DFT (r2SCAN) gives zincblende BAs (+2.4% biaxial strain in (111), no Poisson relaxation) a computed band gap of 1.32 eV. As measured, unstrained BAs (zincblende, F-43m) has a band gap of 1.82 eV.
DFT (PBEsol) predicts that rock-salt ZnO (space group Fm-3m) has a computed band gap of 0.89 eV. In the lab, ZnO (wurtzite, P63mc) shows a band gap of 3.2 eV.
GW (G₀W₀@PBE) gives löllingite (FeAs2) a computed band gap of 0.44 eV. As measured, it has a band gap of 0.2 eV (marcasite/loellingite type, 300 to 550 K, thermal gap, from slope Eg/2kT, resistivity vs temperature).
DFT (PBEsol) predicts that omeiite (OsAs2) has a computed band gap of 0.66 eV. Experiment gives it an optical gap of 0.9 eV (at 300 K, by optical reflection, on a polycrystal).
DFT (r2SCAN) gives B2 SiOs a computed band gap of 0.00 eV. When SiOs (cubic FeSi type, P213) is measured, the band gap is 0.34 eV (300 K).
hybrid DFT (HSE06) predicts that KCuP (space group P63/mmc) has a computed band gap of 0.00 eV.
HSEsol predicts that KScO2 (space group R-3m) has a computed band gap of 5.29 eV.
WC predicts that wurtzite BP (space group P63mc) has a computed band gap of 0.99 eV. Experimentally, BP (F-43m) has a band gap of 2.1 eV (indirect).
WC+SOC predicts that φ-AgIn2 (space group I4/mcm) (at 2 GPa) has a computed band gap of 0.00 eV. As measured, AgIn2 (C16, I4/mcm) at ambient pressure has a band gap of 0 eV (a metal, no gap).
HSE06@PBE predicts that KLaS2 (space group R-3m) (+3% biaxial strain in the (0001) plane) has a computed band gap of 3.68 eV. Measurements on KLaS2 (R-3m) find a band gap of 3.82 eV (doped, band edge in photoluminescence excitation).
PBE+D3 gives B1 CaO (at 20 GPa) a computed band gap of 3.52 eV. In the lab, CaO (Fm-3m) at ambient pressure shows a band gap of 6.9 eV (direct, optical).
DFT (PBE) predicts that BeCdSSe (space group P3m1, no. 156) has a computed band gap of 1.11 eV.
DFT (LDA) predicts that TiWRuCu (space group P4mm, no. 99) has a computed band gap of 0.00 eV.
HSE06@PBE gives BeTe (space group F-43m, no. 216) a computed band gap of 2.60 eV. In the lab, it shows a band gap of 2.7 eV (zincblende).
DFT (LDA) gives PbTe (space group Fm-3m, no. 225) (constrained to the BaTe lattice) a computed band gap of 0.90 eV. Measurements on unstrained PbTe (phase not stated) find a band gap of 0.31 eV (298 K, direct, at L point).
optB88-vdW predicts that graphite (C) (space group P63/mmc, no. 194) (+1% biaxial strain in (0001), no Poisson relaxation) has a computed band gap of 0.00 eV. In the lab, unstrained C (graphite, P63/mmc) shows a band gap of 0.0 eV (0 K).